Calculated properties

Al2NiRh2Ru3 in P4/mmm, tetragonal | DFT-PBEsol | E_f -0.24 eV atom⁻¹
Cu7Pb in I4/mmm | hybrid DFT (HSE06) (remark: doubtful: it relaxed to a cell whose proportions differ from the given one's by over 8%; without LO-TO splitting) | highest-frequency Γ mode without LO–TO splitting 207 cm^-1
C2N4O4Se3 in C2/c, on the lattice of C2N4O4S3 | HSE06+D3(BJ) | theoretical band gap Eg 1.71 eV
SrVO3 in P21/m | MACE-MPA-0 (machine-learned potential) (remark: doubtful: it relaxed to a cell whose proportions differ from the given one's by over 8%) | Hill shear modulus 29.51 GPa | Young's modulus E in the Hill approximation 77.23 GPa | isotropic Poisson ratio (VRH) 0.309 | polycrystalline longitudinal sound velocity 5.344 km/s | vt (polycrystal) 2.812 km/s | ΘD (elastic) 366.9 K; vs experiment: SrVO3 (Pm-3m): shear modulus 90 GPa, Young's modulus 224 GPa
Mo3HfC2N2 in R-3m, rhombohedral | PET-OMat-S (machine-learned potential) | incompressibility 300 GPa
In7NAs6 in R3m, rhombohedral | PET-OMat-S (machine-learned potential) (remark: without LO-TO splitting) | highest-frequency Γ mode without LO–TO splitting 473 cm^-1
TiSrO3 in Imma, orthorhombic | DFT-PBEsol (remark: doubtful: two programs disagree under PBEsol) | optical transition energy (median) 5.431 eV
WSi3C4 in R3m, rhombohedral | GFN1-xTB (tight binding) | density of electronic states g(E) within roughly 0.2 eV on either side of the Fermi level 0.235 states/eV per atom
SrB2PbO6 in R-3 | BLYP | theoretical band gap Eg 1.30 eV
CrSnInCl6 in P3, trigonal | DD-RSH-CAM | theoretical band gap Eg 3.64 eV
UIrSi in Pnma, +1.5% biaxial strain in the (001) plane | EV93 | density of electronic states g(E) within roughly 0.4 eV on either side of the Fermi level 1.495 states/eV per atom | spin polarisation in the vicinity of the Fermi level 48.82 % | largest local spin magnetic moment μ_spin 1.451 μB
Ag2TeS in Cmc21, orthorhombic | DFT-PBEsol | ΘD (elastic) 159.3 K
C4H12I4N2 in P-1, triclinic, at 8 GPa | r2SCAN+SOC | atomic volume 11.1 Å^3/atom; vs experiment: C4H12I4N2 (P-1) at ambient pressure: volume 14.74 Å³/atom (295 K, diffraction)
SnSe in I4/m, at 1 GPa | hybrid DFT (HSE06) | theoretical band gap Eg 1.25 eV; vs experiment: SnSe (orthorhombic GeSe-type, Pnma) at ambient pressure: band gap 0.92 eV
AgScSe2 in P-3m1, trigonal, under biaxial strain of +1.5% in the (10-10) plane | DFT (LDA) | theoretical Eg (direct) 1.161 eV
C6H8N2O2 in P21/c, at 4 GPa | r2SCAN+D3(BJ) | mh* (harmonic average over directions) 1.968 m_e